Calculated properties

Q: What does PBE+D3(BJ) give for Sb2S3 in R-3m (-1% biaxial strain in the (0001) plane)?
A: The energy difference ΔE with respect to the unstrained lattice is 1.635 meV per atom and the avg. in-plane stress (+ = tension) is -1.118 GPa.

Task: estimate the PBEsol result for NiPd2PtSi2 in P-4m2, tetragonal (-1.5% (100) biaxial strain).
Answer: DOS near EF (about ±0.2 eV) 0.461 states/eV per atom, energy difference ΔE with respect to the unstrained lattice 5.562 meV per atom and avg. in-plane stress (+ = tension) -4.411 GPa

Q: What does r2SCAN+D3(BJ) give for an isolated sheet of Ga3Se2S?
A: The calculated direct gap Eg,dir is 2.635 eV.

Q: What does PBE+D3(BJ) give for SnO in Pmn2_1, orthorhombic (-0.5% (010) biaxial strain)?
A: The static dielectric constant ε0 is 15.4.
In experiments on unstrained SnO (tP4, P4/nmm), the static permittivity is 9.72.

Task: estimate the LDA result for PtReSe4 in P3m1 (at 1.5 GPa).
Answer: net magnetization 0.15 μB/atom

Task: estimate the r2SCAN result for L10 FePd in P4/mmm (at 5 GPa).
Answer: DOS near EF (about ±0.2 eV) 0.592 states/eV per atom, avg. Fermi velocity vF 5.179 10⁵ m/s, spin polarization near the Fermi level -57.78 % and max. atomic spin moment ms 3.197 μ_B
Experiment gives FePd (P4/mmm) at ambient pressure an ordered moment of 3.01 μB (for Fe, extrapolated from room temperature to 0 K, by neutron diffraction).

Task: estimate the PET-OMat-S (machine-learned potential) result for MoReTaP3 in Amm2, orthorhombic.
Answer: formation energy from the elements -0.59 eV per atom

Q: What does PBE give for Hf8CaSr7O24 in Pm-3m, cubic?
A: The density is 7.244 g cm⁻³, the average distance from each atom to its closest neighbor is 2.237 Å, the unit cell dimension a is 8.268 Å and the average distance from the Hf site to its 6 nearest neighbors is 2.067 Å.

Q: What does PBE+D3(BJ) give for K8SeO3 in Pm-3m?
A: The formation energy from the elements is -1.08 eV per atom.

Task: estimate the vdW-DF-cx result for TiSiO4 in Pmma (+0.75% biaxial strain in the (001) plane).
Answer: energy difference ΔE with respect to the unstrained lattice 0.531 meV per atom and avg. in-plane stress (+ = tension) 0.614 GPa

Q: What does PBEsol give for rock-salt PbTe in Fm-3m, cubic (-1.2% [001] uniaxial strain)?
A: The cell volume per atom is 32.9 Å^3/atom.
As measured, unstrained PbTe (Fm-3m) has a volume of 29.18 Å³/atom (diffraction).

Q: What does PBE give for Li2S in Fm-3m (at 4 GPa)?
A: The cell volume per atom is 14.3 Å^3/atom.
In experiments on Li2S (Fm-3m) at ambient pressure, the volume is 15.62 Å³/atom (diffraction).

Task: estimate the SevenNet-0 (machine-learned potential) result for cubic CsPbCl3 in Pm-3m.
Answer: formation energy from the elements -1.61 eV per atom

Task: estimate the PET-OMat-S+D3(BJ) (machine-learned potential) result for CdHgZnS3 in P3m1.
Answer: formation energy from the elements -0.55 eV per atom

Task: estimate the r2SCAN result for GeHf2N4 in P2_1/m, monoclinic.
Answer: calculated VBM–CBM gap 1.95 eV

Q: What does PBE give for an isolated sheet of TiMnO2Br2?
A: The net magnetization is 0.83 μB/atom.

Task: estimate the PBEsol result for Nd2NiO4 in I4/mmm (-1% biaxial strain in the (110) plane).
Answer: cell volume per atom 12.2 Å^3/atom
Experiment gives unstrained Nd2NiO4 (I4/mmm) a volume of 12.96 Å³/atom (diffraction).

Q: What does CHGNet 0.3.0 (machine-learned potential) give for MgZnTe2 in P3m1 (+2.4% biaxial strain in the (0001) plane, other dimensions held)?
A: The energy difference ΔE with respect to the unstrained lattice is 9.642 meV per atom and the avg. in-plane stress (+ = tension) is 1.858 GPa.

Task: estimate the PBE result for hexagonal WC (-3% (0001) biaxial strain).
Answer: cell volume per atom 10.0 Å^3/atom
When unstrained WC (P-6m2) is measured, the volume is 10.38 Å³/atom (diffraction).

Task: estimate the HSE06 result for Ti2CaPbO6 in P4/mmm, tetragonal.
Answer: calculated direct gap Eg,dir 3.451 eV

Q: What does PET-OMAD-S (machine-learned potential) give for GaAl3Sb2As2 in Cmm2, orthorhombic?
A: The cell volume per atom is 25.8 Å^3/atom.

Task: estimate the MACE-MPA-0 (machine-learned potential) result for TaSn2ScO6 in Amm2, orthorhombic.
Answer: cell volume per atom 14.5 Å^3/atom

Task: estimate the LDA result for BiMnCaBr in Pmm2, orthorhombic (remark: not the ground state).
Answer: calculated VBM–CBM gap 0.00 eV

Q: What does PBEsol give for VSiC2 in P3m1, trigonal (in the NbSiC2 lattice) (remark: doubtful)?
A: The net magnetization is 0.09 μB/atom.